{"compound": "TaNbO5", "space_group": "I4mm", "system": "at 8 GPa", "method": "PET-OMat-S (machine-learned potential)", "volume [Å³ per atom]": 18.4}
{"compound": "FeLaLu2O6", "space_group": "Amm2, #38", "method": "CHGNet 0.3.0 (machine-learned potential)", "bulk modulus [GPa]": 152}
{"compound": "wurtzite cadmium(II) telluride", "system": "-1% biaxial strain in the (11-20) plane", "method": "PBEsol", "calculated smallest direct gap [eV]": 0.696, "measured": "CdTe (P63mc): band gap = 1.47 eV (film, UV-Vis absorption)"}
{"compound": "NbS6SbSr", "space_group": "P312, #149", "system": "-3% uniaxial strain along [0001]", "method": "PBEsol", "energy relative to the unstrained cell [meV/atom]": 1.805, "uniaxial stress, positive in tension [GPa]": -0.717}